DFT results

compound & symmetry & case & measured & theory & remark & mean atomic volume [A^3/atom] \\
\hline
Hf2TaTiCr8 & P-4m2 & - & - & MS-B86bl & - & 13.9 \\
Al$_3$In$_3$P$_2$N$_3$Sb & Pmm2 & - & - & r²SCAN & - & 18.3 \\
Ti$_4$PtNiAl$_6$ & Imm2 & -0.5% (001) biaxial strain & - & MACE-MPA-0 (machine-learned potential) & - & 15.1 \\
SrScAgTe$_3$ & C2/m & - & - & r²SCAN & - & 30.3 \\
Nb$_2$CN & P$\bar{3}$m1 & - & - & PBEsol & - & 10.7 \\
Hf$_2$V$_3$Rh & R$\bar{3}$m & +1% (0001) biaxial strain & - & r²SCAN & - & 16.3 \\
PtAg3 & Pm-3m & - & - & r²SCAN+rVV10 & - & 16.4 \\
Ru7Co & P-6m2 & - & - & r²SCAN & - & 13.3 \\
C2H8AtN & C2/m & - & - & PET-MAD-S 1.6+D3(BJ) (machine-learned potential) & doubtful: it relaxed to a cell whose proportions differ from the given one's by over 8% & 11.8 \\
ordered Sn$_{0.5}$Ge$_{0.5}$Si$_2$N$_4$ & Pm & - & - & r²SCAN & - & 11.6 \\
WPt$_5$ & P4/mmm & under 16 GPa & - & PBEsol & - & 14.4 \\
ReO3 & P6/mmm & - & ReO3 (Pm-3m): volume = 13.02 Å³/atom (diffraction) & PBEsol+SOC & - & 10.4 \\
C$_6$H$_{18}$BGaO & P2$_1$/c & under 2 GPa & C6H18BGaO (P21/c) at ambient pressure: volume = 9.26 Å³/atom (190 K, diffraction) & r²SCAN+D3(BJ) & - & 7.4 \\
ordered Hf$_{1.5}$Zr$_{0.5}$C & Pm & ε_[010] = -1%, uniaxial & - & r²SCAN & - & 16.4 \\
Cs$_2$YScO$_4$ & P$\bar{3}$m1 & - & - & PBEsol & - & 16.9 \\
Ti$_6$C$_5$S & C2/m & under 6 GPa & - & CHGNet 0.3.0 (machine-learned potential) & - & 10.8 \\
Mg$_3$P$_2$O$_8$ & Cmce & - & Mg3P2O8 (P21/c): volume = 12.18 Å³/atom (diffraction) & PET-OMat-S (machine-learned potential) & - & 10.2 \\
BiIn2TiTe6 & Cm & - & - & r²SCAN+D3(BJ) & - & 31.3 \\
InSnS & R$\bar{3}$m & - & - & optPBE-vdW & - & 31.1 \\
ordered Cd$_{0.4}$Hg$_{0.6}$S$_{0.4}$Te$_{0.6}$ & Cm & - & - & Stillinger-Weber (force field) & - & 29.9 \\
HfNb$_2$Cu & P4/mmm & - & - & WC & - & 17.1 \\
UZnGa & P6$_3$/mmc & - & - & HSE06 & doubtful & 18.9 \\
VCrMnGe & F$\bar{4}$3m & - & - & MACE-MPA-0 (machine-learned potential) & - & 12.3 \\
VPt$_2$Al$_4$ & R$\bar{3}$m & - & - & SevenNet-l3i5 (machine-learned potential) & not the ground state & 15.5 \\